DFT (r2SCAN) gives cobalt monosulfide (CoS) (R-3m) a V/N of 14.3 Å³/atom. In the lab, CoS (P63/mmc) shows a volume of 12.66 Å³/atom (diffraction).

DFT (r2SCAN) gives FeLiS2 (P3m1) a maximum local magnetic moment of 3.47 μB, a magnetization of 0.00 T and a lowest energy among non-FM spin configurations, referenced to FM of -242.3 meV per magnetic atom.